orthorhombic P4Se3 (tetraphosphorus triselenide) (Pnma, #62) was studied in rVV10 (remark: without LO-TO splitting), where its ω_max(Γ) equals 455 cm-1.
Within r2SCAN, orthorhombic Hf3WN4 (Cmmm, #65) is found to have a ΔH_f of -1.40 eV/atom.
K2HOCl (P21/m) (+1% uniaxial strain along [001]) was studied in r2SCAN, where its lowest ω_opt(Γ) (< 0 if imaginary) equals 56.92 cm-1, its direction-averaged optical dielectric constant equals 2.273 and its directionally averaged long-wavelength refractive index equals 1.508.
RbNbO3 (R3m) (on the lattice of KNbO3) was studied in SevenNet-l3i5 (machine-learned potential), where its lowest ω_opt(Γ) (< 0 if imaginary) equals 156.7 cm-1.
hexagonal ScPtGa (P-6m2, #187) was studied in r2SCAN, where its cell volume per atom equals 17.3 A^3/atom.
Experiment gives AgCNS (C2/c) a band gap of 3.4 eV (powder, nanostructure, diffuse reflectance). orthorhombic AgCNS (Pnnm, #58) (+1.5% (001) biaxial strain) was studied in EV93, where its calculated energy band gap equals 2.71 eV.
Experimentally, ZnSe (P63mc) at ambient pressure has a volume of 22.39 Å³/atom (diffraction). wurtzite zinc selenide (under 1 GPa pressure) was studied in PET-OMAD-S (machine-learned potential), where its cell volume per atom equals 22.0 A^3/atom.
monoclinic KAuP2 (Cm, #8) was studied in r2SCAN, where its calculated energy band gap equals 0.41 eV.